First-principles data

[hybrid DFT (HSE06)] ordered Ge0.625Si0.375 (No. 156), -1% uniaxial strain along [11-20] (remark: doubtful: the step to a band edge, which was taken from another method's bands, may not hold here): calculated band-gap energy = 0.8 eV
[DFT (r2SCAN)] CdZn2Te3 (No. 156), +2% uniaxial strain along [1-100] (remark: doubtful): direction-averaged optical dielectric constant = 7.828, n_∞ (orientational average) = 2.798
[DFT (r2SCAN)] Na9Ga4 (Cmcm), +2% biaxial strain in the (001) plane: mean atomic volume = 27 Å³/atom
[PBE+U] KNa2NiF5 (No. 127): ΔH_f = -2.6 eV/atom
[PET-OMat-S (machine-learned potential)] Al2AsSb (P-4m2): mean atomic volume = 27 Å³/atom
[PBE+D3(BJ)] SnSTe (P3m1), at 2 GPa: relative volume change = -4.633 %
[SevenNet-l3i5 (machine-learned potential)] ordered IrGe0.125Si0.875 (No. 146) (remark: without LO-TO splitting): ω_max(Γ) = 379 cm-1
[DFT (r2SCAN)] scandium niobate (ScNbO4) (No. 4) (remark: doubtful): CBM effective mass = 2.96 m0
[DFT (PBEsol)] HfSiC2 (P63mc), at 5 GPa: calculated band-gap energy = 1.0 eV
[SevenNet-l3i5 (machine-learned potential)] ThTi2O6 (C2/m) (remark: without LO-TO splitting): ω_max(Γ) = 736 cm-1; vs experiment: highest zone-centre phonon 765 cm⁻¹ (brannerite (monoclinic), ceramic, Raman spectroscopy)
[DFT (PBE)] Heusler TiCo2Sn (No. 225): ΔH_f = -0.4 eV/atom; vs experiment: formation enthalpy -154 kJ/mol (powder, 298 K, high-temperature direct synthesis calorimetry)
[PET-OMat-S (machine-learned potential)] SnSi4C2Ge3 (No. 8), +1% uniaxial strain along [001]: strain energy = 0.993 meV atom⁻¹, uniaxial tensile stress (negative in compression) = 1.837 GPa
[MACE-MPA-0 (machine-learned potential)] Ge2PBr, sheet, +1% biaxial strain in its plane (remark: without LO-TO splitting): ω_max(Γ) = 352 cm-1
[DFT (PBEsol)] KTi2CP (No. 99), -2.25% biaxial strain in the (110) plane: frequency of the lowest Γ-point optical mode (negative values denote imaginary frequencies) = 88.46 cm-1
[hybrid DFT (HSE06)] WMoS2Te2 (No. 156): calculated band-gap energy = 0.9 eV
[GLLB-SC] ferroelectric lithium niobate (No. 161): calculated band-gap energy = 6.0 eV; vs experiment: optical gap 3.78 eV (ferroelectric, direct, optical absorption)
[DFT (PBE)] cubic strontium hafnate (No. 221), at 5 GPa: mean atomic volume = 14 Å³/atom
[DFT (r2SCAN)] RbCu4Te3 (No. 123), +3% biaxial strain in the (001) plane: mean atomic volume = 24 Å³/atom
[DFT (PBEsol)] HfZr3N4 (Cmmm): mean atomic volume = 12 Å³/atom
[r2SCAN+D3(BJ)] Ga4Se3S (P3m1): mean atomic volume = 24 Å³/atom
[DFT (PBE)] YGa3N4 (No. 47) (remark: doubtful: it includes the strain energy of another functional's geometry): ΔH_f = -0.3 eV/atom
[PBE+D3(BJ)] copper(I) tetrabromoaluminate (CuAlBr4) (No. 65): CBM effective mass = 0.30 m0
[DFT (PBEsol)] TiPtSi2 (No. 47): lattice constant a = 3.486 Å, b = 3.843 Å, lattice parameter c = 4.158 Å, density = 8.915 g/cc, mean nearest-neighbour (NN) spacing = 2.595 Å, shortest bond length from Si to its first coordination sphere = 2.595 Å
[AM05] ZrReS3Te (P3m1): density of states within about 0.2 eV of the Fermi energy = 0.889 states/eV per atom